When CuEu2Te4 (P-4m2) is calculated with r2SCAN+rVV10, the volume is 27.9 Å³ per atom. In the lab, MoP2O7 (Pa-3) shows a volume of 12.53 Å³/atom (diffraction). When MoP2O7 (P2_1/c) is calculated with r2SCAN+U, the volume is 13.6 Å³ per atom.